Computed values

* CuV2Si [P4/mmm, No. 123]: GGA-PBEsol V/N 12.2 Å3/atom
* L12 Ir3Ta, at 6 gigapascals: GGA-PBEsol V/N 14.4 Å3/atom; vs observed: Ir3Ta (Pm-3m) at ambient pressure: volume = 14.70 Å³/atom (diffraction)
* ScY2N3 [Immm]: r²SCAN V/N 13.6 Å3/atom
* TiNb2Al9 [Fmmm], at 5 GPa: r²SCAN V/N 15.2 Å3/atom
* AlPd6Ta [P4/mmm, No. 123]: EAM (force field) V/N 15.4 Å3/atom
* PdPt3 [I4/mmm, No. 139], biaxial ε∥ = +1.5%, (001) plane: EAM (force field) V/N 15.0 Å3/atom
* GaS [R-3m], -1.5% uniaxial strain along [0001]: r2SCAN+D3(BJ) V/N 21.2 Å3/atom; vs observed: unstrained GaS (P63/mmc): volume = 21.57 Å³/atom (diffraction)
* Ga3AlN3As [P3m1]: HSE V/N 13.5 Å3/atom
* KNa2PS4 [I-42m, No. 121]: GGA-PBEsol V/N 24.5 Å3/atom
* AgLiRuSc3 [I4/mmm, No. 139]: PET-OMat-S (machine-learned potential) V/N 19.1 Å3/atom
* Mg5BaP4 [P-3m1, No. 164]: SevenNet-0+D3(BJ) (machine-learned potential) V/N 21.5 Å3/atom
* IrSrGe3 [I4mm, No. 107]: HSE V/N 20.2 Å3/atom
* Cu2GeTe3 [P31m]: PET-OMat-S (machine-learned potential) V/N 27.7 Å3/atom
* Ca2N2Cl [C2/c, No. 15]: PET-OMAD-S (machine-learned potential) V/N 16.5 Å3/atom
* AuKCsP [P21/m, No. 11]: GGA-PBEsol V/N 30.4 Å3/atom
* Mo2VNb5 [C2, No. 5], under uniaxial strain of -1.5% in the [100] direction: PET-OMat-S (machine-learned potential) V/N 17.0 Å3/atom
* TaNbAgNi [P4mm]: OFR2 V/N 15.7 Å3/atom
* AlIn3N4 [P-43m]: GGA-PBEsol V/N 14.1 Å3/atom
* InAlGa4N4SbP [Cm, No. 8]: r2SCAN+SOC V/N 15.2 Å3/atom
* Zn3Ca2 [P-3m1, No. 164]: GGA-PBEsol V/N 25.0 Å3/atom
* CuAg2AsTe4 [I-4, No. 82], biaxial ε∥ = -1%, (110) plane: r²SCAN V/N 29.4 Å3/atom
* ZrHfS2Se2 [P1, No. 1]: SCAN+rVV10 V/N 23.9 Å3/atom
* B2NP [I-42d, No. 122], under uniaxial strain of +2% in the [100] direction: PET-OMAD-S (machine-learned potential) V/N 8.6 Å3/atom
* ScLaRu2Sn2 [P4mm]: DFT-LDA V/N 22.1 Å3/atom
* Mo4C3 [Cmmm, No. 65]: r2SCAN+SOC V/N 11.2 Å3/atom
* SnHf2SSe5 [Cm, No. 8]: r2SCAN+D3(BJ) V/N 25.5 Å3/atom
* Co4TiGe3 [I4/mmm, No. 139]: PET-OMat-S (machine-learned potential) V/N 12.4 Å3/atom
* Zr2S3Te [P3m1]: r2SCAN+rVV10 V/N 24.8 Å3/atom
* TaRhCoCu [F-43m]: r2SCAN+rVV10 V/N 13.1 Å3/atom
* Ge7C [Amm2, No. 38], biaxial ε∥ = -0.8%, (001) plane: SOGGA V/N 19.4 Å3/atom
* Al3Ta [Pm-3m, No. 221]: WC V/N 15.7 Å3/atom; vs observed: Al3Ta (I4/mmm): volume = 15.75 Å³/atom (293 K, diffraction)
* ZrHf2S6 [Cm, No. 8], under uniaxial strain of +1% in the [100] direction: GGA-PBEsol V/N 21.9 Å3/atom